DFT-PBEsol gives GeSi3 [P-4m2] (-4.5% biaxial strain in the (001) plane) (remark: without LO-TO splitting) a highest Γ-point phonon frequency of 504 1/cm. In experiments on Si0.75Ge0.25 (diamond-type random alloy, Fd-3m), the highest zone-centre phonon is 502 cm⁻¹ (film, 300 K, Raman scattering).

DFT-PBE gives B20 CoSi [P213] (remark: without LO-TO splitting) a highest Γ-point phonon frequency of 425 1/cm. Experimentally, it has a highest zone-centre phonon of 420 cm⁻¹ (single crystal, infrared reflectivity).

PET-OMat-S (machine-learned potential) predicts that CoCu [Pm-3m] (remark: without LO-TO splitting) has a highest Γ-point phonon frequency of 266 1/cm.

PBE+D3(BJ) gives Sb2Se2Te [R-3m] (+2% biaxial strain in the (0001) plane) (remark: without LO-TO splitting) a highest Γ-point phonon frequency of 184 1/cm.

PET-MAD-S 1.6 (machine-learned potential) gives ruthenium diselenide [Pnnm] (remark: without LO-TO splitting) a highest Γ-point phonon frequency of 277 1/cm.

DFT-PBEsol predicts that SrMg [Pm-3m] (remark: without LO-TO splitting) has a highest Γ-point phonon frequency of 171 1/cm.

DFT-PBEsol predicts that CsLaS2 [R-3m] (+2% biaxial strain in the (0001) plane) (remark: without LO-TO splitting) has a highest Γ-point phonon frequency of 230 1/cm.

PET-MAD-S 1.6 (machine-learned potential) predicts that tungsten triselenide [Pm-3m] (remark: without LO-TO splitting) has a highest Γ-point phonon frequency of 233 1/cm.

DFT (r2SCAN) predicts that InGa2Al3As6 [Pm] (remark: without LO-TO splitting) has a highest Γ-point phonon frequency of 371 1/cm.

PET-MAD-S 1.6 (machine-learned potential) gives Sc7InN8 [Cmmm] (remark: without LO-TO splitting) a highest Γ-point phonon frequency of 633 1/cm.

MACE-MPA-0 (machine-learned potential) gives MgPb3 [Pm-3m] (on the lattice of MgIn3) (remark: without LO-TO splitting) a highest Γ-point phonon frequency of 166 1/cm.

PET-MAD-S 1.6 (machine-learned potential) gives PbMg2S2Se [P3m1] (remark: without LO-TO splitting) a highest Γ-point phonon frequency of 352 1/cm.